First-principles data

DFT-PBE predicts that Pt(Fe) in H2PbFe2As2O10 in C2/m, No. 12 (25% Pt doping) (remark: not the ground state) has a lattice parameter a of 9.277 angstrom, a cell parameter along the b axis of 6.359 angstrom, a unit cell dimension c of 7.725 angstrom, a ⟨d⟩ from the doped site to its 6 NNs of 2.036 angstrom and a ΔV_atom/V_atom of 1.212 %. DFT-PBE gives GeAs in I4mm a lattice parameter a of 3.730 angstrom and a unit cell dimension c of 6.036 angstrom. Experiment gives it a = 3.715, c = 5.832 Å (powder, X-ray diffraction). DFT-PBE predicts that MgO in R-3m, No. 166 (with -2.4% equibiaxial strain applied parallel to (111)) has a lattice parameter a of 2.931 angstrom and a unit cell dimension c of 7.415 angstrom. DFT-r2SCAN predicts that Mo(W) in WTiSiGe in Pmm2, No. 25 (1-in-8 replacement) has a lattice parameter a of 3.099 angstrom, a cell parameter along the b axis of 8.061 angstrom, a unit cell dimension c of 4.839 angstrom, a ⟨d⟩ from the doped site to its 12 NNs of 2.791 angstrom and a ΔV_atom/V_atom of 0.033 %.